DFT results

[DFT (LDA)] trigonal Cu₂MgSiO₄ in P3̄m1, at 6 GPa (remark: doubtful): density of electronic states g(E) within roughly 0.2 eV on either side of the Fermi level = 0.269 states/eV per atom
[mBJ] cubic ScGe₂TaO₆ in Fm3̄m, at 4 GPa: calculated Eg (direct) = 2.690 eV
[DFT-PBE] cubic NdFeO₃ in Pm3̄m, at 15 GPa (remark: not the ground state): density of electronic states g(E) within roughly 0.2 eV on either side of the Fermi level = 2.203 states/eV per atom, electron spin polarization in an energy window around EF = 44.09 %, largest atomic spin magnetic moment = 3.028 μB; vs expt.: NdFeO3 (orthorhombic perovskite, Pnma) at ambient pressure: ordered moment 4.6 μB (for Fe, neutron diffraction)
[PBE+SOC] CdCl₂, freestanding sheet, +1% in-plane uniaxial strain perpendicular to the shortest lattice vector: calculated band gap = 4.07 eV
[DFT-HSE06] In2SeS in P-6m2, +3% biaxial strain in the (0001) plane: calculated band gap = 0.78 eV
[DFT-PBEsol] hexagonal CuO in P6₃mc (remark: without LO-TO splitting): highest Γ-point phonon frequency = 513 cm-1; vs expt.: CuO (monoclinic tenorite, C2/c): highest zone-centre phonon 633.5 cm⁻¹ (powder, in situ Raman)
[r2SCAN+D3(BJ)] rhombohedral PbSiAs₂ in R3m: mean atomic volume = 28.9 Å3/atom
[DFT (LDA)] tetragonal Hg₂GeSe₄ in I4̄: mean atomic volume = 25.2 Å3/atom; vs expt.: volume 25.93 Å³/atom (diffraction)
[DFT (LDA)] Fe4SnGe7 in Amm2: density of electronic states g(E) within roughly 0.4 eV on either side of the Fermi level = 0.550 states/eV per atom, electron spin polarization in an energy window around EF = -28.22 %, largest atomic spin magnetic moment = 1.459 μB
[Stillinger-Weber (force field)] trigonal Cd₃Zn₃STe₅ in P3m1: lowest zone-centre optic mode frequency (negative when imaginary) = 26.35 cm-1
[PET-OMat-S (machine-learned potential)] monoclinic ordered Hf₀.₂₅Zr₀.₇₅N in C2/m, +1.2% strain applied along the [100] axis: energy relative to the unstrained structure = 1.605 meV per atom, uniaxial stress (tension positive) = 3.530 GPa
[DFT-PBE] hexagonal Y₂OTe₂ in P6̄m2 (remark: without LO-TO splitting): highest Γ-point phonon frequency = 291 cm-1
[r2SCAN+rVV10] hexagonal WSTe in P6̄m2 (remark: doubtful: the gap is so narrow that the bands may be crossed or inverted): calculated band gap = 0.06 eV
[DFT-PBE] rhombohedral KBe₂BO₃Cl₂ in R32: E_form = -2.36 eV/atom
[MACE-MPA-0+D3(BJ) (machine-learned potential)] CuAu-ordered Ga₀.₅Al₀.₅N, biaxially strained by +1% in the (001) plane: lowest zone-centre optic mode frequency (negative when imaginary) = 247.3 cm-1
[DFT (LDA)] InGaN2 in P3m1, -0.75% biaxial strain in the (0001) plane: energy relative to the unstrained structure = 1.506 meV per atom, mean biaxial stress (tension positive) = -2.474 GPa